DFT results

| Compound | Space group | Functional | Remark | Spin moment of Cu [μB] | measured |
|---|---|---|---|---|---|
| BaTm2CuO5 | Pnma | B3LYP | 4f moments left out | 0.67 | - |
| CuSO4·5H2O | P-1 | r2SCAN+D4 | - | 0.77 | - |
| Y-211 (BaY2CuO5) | - | r2SCAN+U | - | 0.65 | ordered moment = 0.55 μB (orthorhombic Pnma, for Cu, neutron diffraction) |
| tetragonal Sr2CuO2Cl2 | I4/mmm, #139 | revPBE+D3 | - | 0.00 | ordered moment = 0.34 μB (for Cu, neutron scattering) |
| tolbachite (CuCl2) | - | MS2 | - | 0.61 | ordered moment = 0.5 μB (monoclinic layered, for Cu, 2 K, neutron powder diffraction) |
| orthorhombic CuGeO3 | Pmma | r2SCANh | - | 0.74 | - |
| paramelaconite (Cu4O3) | - | revPBE+D3 | - | 0.43 | ordered moment = 0.46 μB (for Cu, on Cu²⁺, the only magnetic site, by neutron diffraction, on a natural single crystal) |
| dolerophanite (Cu2O(SO4)) | - | rVV10 | - | 0.52 | ordered moment = 0.86 μB (monoclinic dolerophanite, for Cu, 1.5 K, neutron powder diffraction) |
| Ba2CuTeO6 | C2/m | revTPSS | - | 0.58 | - |
| orthorhombic Cs2CuCl4 | Pnma, #62 | vdW-DF3-opt2 | - | 0.49 | - |
| dioptase (CuSiO3·H2O) | - | rVV10 | - | 0.62 | - |
| T′-phase Nd2CuO4 | - | PBE | 4f moments left out | 0.06 | ordered moment = 0.46 μB (for Cu, 80 K, neutron powder diffraction) |